DFT results

tetragonal YGe2 (I4_1/amd, tetragonal), -1% biaxial strain in the (001) plane | r²SCAN | strain normal to the (001) plane 0.723 %
rhombohedral MoZr3C4 (R-3m, rhombohedral) | GGA-PBEsol | lowest optical phonon at the zone centre (negative if imaginary) 105.8 cm⁻¹
hexagonal VO (P6_3mc, hexagonal) | HSE | density of states within about 0.4 eV of the Fermi level 0.764 states/eV per atom | energy relative to the R-3m structure 89.16 meV/atom
trigonal AlGa7Te3Se5 (P3m1, trigonal), +1.5% biaxial strain in the (0001) plane | MACE-MPA-0+D3(BJ) (machine-learned potential) | energy relative to the unstrained cell 3.053 meV/atom | mean in-plane stress, positive in tension 1.217 GPa
MoP2 (Cmc21), -0.75% uniaxial strain along [100] | r²SCAN | volume 14.7 Å³ per atom
BaMn2Ge2 (I4/mmm), spins alternating (110) planes | GGA-PBEsol | net moment 0.00 μB per atom
thortveitite (Sc2Si2O7) (C2/m, monoclinic) | rigid-ion Morse (force field) | volume 11.7 Å³ per atom [observed: volume 11.47 Å³/atom (diffraction)]
Al2B2P3As (P3m1) | GGA-PBEsol | energy of formation -0.14 eV per atom